Task: estimate the DFT (r2SCAN) result for La3Al5SnO14 (P321).
Answer: ΔH_f -3.36 eV per atom

Task: estimate the rVV10 result for a platinum-for-nickel substitution in NiC2N2S2 (C2/m) (sublattice concentration 1/4) (remark: doubtful).
Answer: computed maximum bandgap in the neighbourhood of the Fermi energy 1.129 eV
When undoped NiC2N2S2 (C2/m) is measured, the band gap is 2.5 eV (powder, diffuse reflectance).

Q: What does HSE12s give for a carbon-for-oxygen substitution (site 1 of 4) in Ba2ZnO3 (C2/c) (sublattice concentration 1/12)?
A: The computed maximum bandgap in the neighbourhood of the Fermi energy is 1.918 eV, the computed HOMO-LUMO energy gap ΔE_HL is 1.918 eV, the net spin magnetisation per cell is 2 Bohr magnetons and the maximum local spin moment is 1.078 Bohr magnetons.

Q: What does hybrid DFT (HSE06) give for BaSrMg4 (F-43m)?
A: The mean density of states in a window of roughly ±0.4 eV centred on E_F is 0.716 states/eV per atom.

Q: What does DFT (PBEsol) give for neutral oxygen in an interstitial position in Zr2Co2Al (P4/mbm) (relative to the pure elements, supercell of 30 atoms)?
A: The E_f is -3.10 eV.

Task: estimate the HSEsol result for SrIrNiZn (R3m).
Answer: mean density of states in a window of roughly ±0.4 eV centred on E_F 0.384 states/eV per atom

Q: What does DFT (PBEsol) give for a zinc-for-gallium substitution (site 2 of 2) in Ga4Al3Sb7 (R3) (sublattice concentration 1/8)?
A: The energy of substitution is 0.53 eV.

Q: What does DFT (r2SCAN) give for the (1 0 0) surface of TiTa (Cmmm) (4.6-Å-thick slab)?
A: The mean nearest-neighbour (NN) spacing is 2.601 angstrom, the slab thickness between the outermost nuclei is 2.478 angstrom and the shortest nearest-neighbor distance is 2.591 angstrom.

Task: estimate the hybrid DFT (HSE06) result for NiAgCu2 (R-3m).
Answer: mean density of states in a window of roughly ±0.2 eV centred on E_F 0.355 states/eV per atom and average Fermi velocity 8.188 10⁵ m/s

Q: What does DFT (r2SCAN) give for a neutral selenium-on-tin antisite defect in a sheet of Sn2TeSe6 (simulation box of 27 atoms)?
A: The ionization potential (IP) is 5.81 eV.

Task: estimate the DFT (PBEsol) result for the (010) surface of ScHf2NiCu2Al3 (Amm2) (22.3 Å film).
Answer: WF 3.69 eV

Task: estimate the DFT (r2SCAN) result for La2ScTe2S2 (I4/mmm).
Answer: mean density of states in a window of roughly ±0.2 eV centred on E_F 0.652 states/eV per atom

Task: estimate the HISS result for the (1 1 0) surface of GaAlNP (Pmc2_1) (9.1-Å-thick slab).
Answer: ionization potential (IP) 6.09 eV

Q: What does MACE-MPA-0 (machine-learned potential) give for Ag2Cr2TiSe6 (P-31m)?
A: The average volume per atom is 21.4 Å3/atom.

Q: What does DFT (PBEsol) give for the (1 0 0) surface of CaMg2Zn9 (C2/m) (12.7-Å-thick slab)?
A: The WF is 4.28 eV.

Q: What does SG4 give for a neutral nickel interstitial in K2PdNiH6 (P-3m1) (simulation box of 30 atoms)?
A: The mean density of states in a window of roughly ±0.4 eV centred on E_F is 0.129 states/eV per atom.